formula; symmetry; functional; volume [Å³ per atom]; measured
Sc5Ti3N8; R-3m; DFT-r2SCAN; 10.5; -
Ni27AlSi26; Pm-3m; DFT-r2SCAN; 11.0; -
antimony(III) oxyfluoride; Pbca; HSE06+D3; 16.1; SbOF (Pnma): volume 16.62 Å³/atom (diffraction)
Er2PdGa3; Cm; DFT-r2SCAN; 19.3; -